Computed values

| formula | symmetry | system | method | remark | calculated band gap [eV] | expt. |
|---|---|---|---|---|---|---|
| K2MgCl2I2 | I4/mmm | at 2 GPa | QSGW | - | 7.07 | - |
| Nb6Mo | R-3 | - | TM | - | 0.00 | - |
| Al<sub>3</sub>BNP<sub>3</sub> | Cm | -2% isotropic strain within the (010) plane | revM06 | - | 2.45 | - |
| As<sub>2</sub>B<sub>3</sub>GaN<sub>2</sub> | Pmm2 | - | HSEsol | - | 0.33 | - |
| dinickel nitride (Ni<sub>2</sub>N) | Pbcn | - | PBEsol+DMFT | - | 0.00 | - |
| Ba<sub>3</sub>In<sub>2</sub>O<sub>6</sub> | I4/mmm | -0.8% isotropic strain within the (001) plane | HSE06 | - | 2.15 | unstrained Ba3In2O6 (tetragonal, I4/mmm): band gap 2.8 eV (powder) |
| V6SnSb | Pm-3 | - | HISS | - | 0.00 | - |
| SrAu3Pb | P4/nmm | - | PBEsol+D3(BJ) | - | 0.00 | - |
| Al<sub>4</sub>Nb<sub>2</sub>Zr | I4/mmm | - | HSE06 | - | 0.00 | - |
| Ga<sub>2</sub>O<sub>6</sub>Sr<sub>3</sub> | R-3c | - | HSE06 | - | 4.05 | - |
| CaMnPH | P63mc | on the lattice of CaCdPH | HSE06 | doubtful | 1.04 | - |
| orthorhombic yttrium chromite | - | +1.6% strain applied along the [100] axis | LDA+U | not the ground state | 3.15 | - |
| CaO<sub>3</sub>Zn<sub>2</sub> | P3m1 | - | GW (G₀W₀@PBE) | - | 2.39 | - |
| Ag<sub>6</sub>AlGaMg<sub>8</sub> | I4/mmm | - | HSE06 | - | 0.00 | - |
| copper gallium oxide (CuGaO<sub>2</sub>) | Pna2<sub>1</sub> | -2.4% biaxial (010) strain at constant perpendicular cell length | r²SCAN | - | 0.19 | unstrained CuGaO2 (Pna21): band gap 1.47 eV (powder, diffuse reflectance absorption edge) |
| GaInLi<sub>2</sub>SSe<sub>3</sub> | P1 | - | r²SCAN | - | 2.53 | - |